Task: estimate the r2SCAN result for omeiite (OsAs2) in Pnnm.
Answer: B0 182 GPa

Task: estimate the PBEsol result for hexagonal BrCl₂Na₃ in P6̄m2.
Answer: B0 24 GPa

Task: estimate the SevenNet-0 (machine-learned potential) result for hexagonal MoNbNi₆ in P6̄m2.
Answer: B0 210 GPa

Task: estimate the PBE result for orthorhombic CdS₂TeZn₂ in Imm2.
Answer: B0 54 GPa

Q: What does PET-OMAD-S (machine-learned potential) give for orthorhombic MoO₅W in Amm2?
A: The B0 is 228 GPa.

Q: What does PET-OMat-S (machine-learned potential) give for FeCuSbAs in P3m1?
A: The B0 is 91 GPa.

Q: What does MACE-MPA-0 (machine-learned potential) give for Co2RuNi in P-6m2 (remark: not the ground state)?
A: The B0 is 214 GPa.

Q: What does PET-OMAD-S (machine-learned potential) give for hexagonal N₂TaV in P6̄?
A: The B0 is 297 GPa.

Task: estimate the LDA result for cubic perovskite caesium cadmium bromide.
Answer: B0 34 GPa

Task: estimate the MACE-MPA-0 (machine-learned potential) result for monoclinic Al₂AsGaSb₂ in Cm.
Answer: B0 54 GPa

Task: estimate the SevenNet-l3i5 (machine-learned potential) result for L12 Ni₃Ti in Pm3̄m.
Answer: B0 224 GPa

Q: What does PBE give for CaAl2Si2-type As₂BaCd₂?
A: The B0 is 45 GPa.

Q: What does PET-OMat-S (machine-learned potential) give for rhombohedral CuFeSeTe in R3m?
A: The B0 is 65 GPa.

Q: What does GFN1-xTB (tight binding) give for In2Al3P4As in R3m?
A: The B0 is 67 GPa.

Task: estimate the MACE-MPA-0+D3(BJ) (machine-learned potential) result for monoclinic GaIn₇Se₄Te₄ in Pm.
Answer: B0 24 GPa

Q: What does PET-OMat-S (machine-learned potential) give for rhombohedral Co₂Ni₂Pd in R3̄m?
A: The B0 is 176 GPa.

Q: What does PBE give for tetragonal Ba₂CaMoO₆ in I4/m?
A: The B0 is 110 GPa.

Q: What does PET-OMat-S+D3(BJ) (machine-learned potential) give for Zr2N2ClBr in Pmm2?
A: The B0 is 42 GPa.

Q: What does SevenNet-l3i5 (machine-learned potential) give for trigonal Al₂O₆ScY in P3̄m1?
A: The B0 is 179 GPa.

Task: estimate the PET-OMat-S (machine-learned potential) result for AgCuSnBi in P3m1.
Answer: B0 55 GPa

Task: estimate the PBEsol result for trigonal ordered In₀.₂₅Ga₀.₇₅Sb in P3m1.
Answer: B0 48 GPa

Q: What does MACE-MPA-0 (machine-learned potential) give for trigonal Ge₃Sb₄ in P31c?
A: The B0 is 29 GPa.

Task: estimate the PBEsol result for L12 FeNi₃.
Answer: B0 223 GPa

Task: estimate the SevenNet-0 (machine-learned potential) result for monoclinic GeO₈SiSn₂ in C2.
Answer: B0 10 GPa

Task: estimate the PET-OMAD-S (machine-learned potential) result for Zn2HgS2Te in P3m1 (on the lattice of Cd2HgS2Te).
Answer: B0 25 GPa

When Si (R-3) is measured, the bulk modulus is 108 GPa (Si-XII (r8), pressure derivative fixed at 5, compression).
Task: estimate the LDA result for R8 elemental silicon.
Answer: B0 89 GPa

Q: What does bond-order (force field) give for rhombohedral ordered CdSe₀.₅Te₀.₅ in R3m?
A: The B0 is 44 GPa.

Task: estimate the PBE result for half-Heusler yttrium palladium bismuthide.
Answer: B0 78 GPa

Experiment gives SrZrO3 (Pnma) a bulk modulus of 157 GPa (powder, quoted from McKnight et al. and Knight and Bull).
Q: What does SCAN give for cubic strontium zirconium oxide in Pm3̄m?
A: The B0 is 168 GPa.

Q: What does PET-OMat-S+D3(BJ) (machine-learned potential) give for trigonal Ga₃InSe₃Te in P3m1?
A: The B0 is 28 GPa.

Q: What does PBE give for Al3As2Sb in P3m1?
A: The B0 is 60 GPa.

Q: What does MACE-MPA-0 (machine-learned potential) give for tetragonal Al₂O₆SrTi in P4/mmm (on the lattice of SrAl2HfO6)?
A: The B0 is 170 GPa.